Simulation summary

formula & space group & system & functional & volume [Å³/atom] & measured \\
\hline
Li₄BaSb₂ & R-3m, no. 166 & - & PBEsol & 23.9 & - \\
HfTi₂InB & P4/mmm, no. 123 & - & TM & 17.0 & - \\
Y₃Hf₂ZrP₆ & C2/m, no. 12 & - & HSE06 & 20.0 & - \\
Cu2HgSnS3Te & Cm & - & r2SCAN & 23.4 & - \\
Zr₂PdAs₃ & P-4m2, no. 115 & - & PET-MAD-S 1.6 (machine-learned potential) & 19.0 & - \\
MgPd₂Ag₃ & P6/mmm, no. 191 & - & PET-OMat-S (machine-learned potential) & 19.1 & - \\
BaCuAlSi₂ & I-4m2, no. 119 & +1.6% uniaxial strain along [001] & SG4 & 19.2 & - \\
HfTe₂ & P6₃mc, no. 186 & +2% biaxial strain in the (0001) plane & rVV10 & 32.7 & - \\
NiPtAl₂ & P4/mmm, no. 123 & - & PBEsol & 13.1 & - \\
CdTaN₂ & I4₁/amd, no. 141 & - & r2SCAN & 11.9 & - \\
Sc₂Mg & Cmcm, no. 63 & - & r2SCAN+SOC & 23.9 & - \\
Ba₄Cd₂BiAs₃ & Cm, no. 8 & - & MACE-MPA-0 (machine-learned potential) & 35.5 & - \\
Nb₂Pt & P4/nmm, no. 129 & - & PBEsol & 16.8 & - \\
Y4HfZr3Sb4 & C2/m & - & GAM & 25.3 & - \\
La₂YLuO₆ & P-6m2, no. 187 & - & PBE0 & 20.3 & - \\
ThSi2-type YSi₂ & - & +3% biaxial strain in the (110) plane & SCAN+rVV10 & 19.8 & unstrained YSi2 (P6/mmm): volume = 17.71 Å³/atom (diffraction) \\
In₂GeTe & I-42d, no. 122 & -1.6% biaxial strain in the (001) plane & SG4 & 31.7 & - \\
La₂AlGa & Pm, no. 6 & - & HSE06 & 29.1 & - \\
Ba₂TlNbO₆ & Fm-3m, no. 225 & - & SCAN+rVV10 & 14.8 & - \\
BaAg2SnTe4 & I222 & - & SevenNet-0 (machine-learned potential) & 34.5 & - \\
CdHgSeTe & P3m1 & - & HSE06 & 32.3 & - \\
K2Te & Fm-3m & - & HSE06 & 45.9 & volume = 45.15 Å³/atom (diffraction) \\
AgGeSiAs₂P & P1, no. 1 & - & PBEsol & 21.7 & - \\
HfV₃ & Fm-3m, no. 225 & - & HSE06 & 15.1 & - \\
Nb₅Zn & P-62m, no. 189 & - & PBEsol & 17.3 & - \\
CaTiPt2Sn & I-4m2 & - & r2SCAN & 20.7 & - \\
NbMo & Amm2, no. 38 & - & BEEF-vdW & 16.9 & - \\
Mg₂LaAs₂ & P-3m1, no. 164 & - & PBEsol & 23.6 & - \\
CuPS₃ & P4₂/mnm, no. 136 & - & SCAN+rVV10 & 20.3 & - \\
AgSc₂AsSe₂ & I-4m2, no. 119 & - & revTPSS & 27.7 & - \\
NiRhF₆ & R-3, no. 148 & -2.4% biaxial strain in the (0001) plane & PBEsol & 11.4 & - \\
BaZrAu₂Ga₂ & Amm2, no. 38 & - & r2SCAN & 23.0 & - \\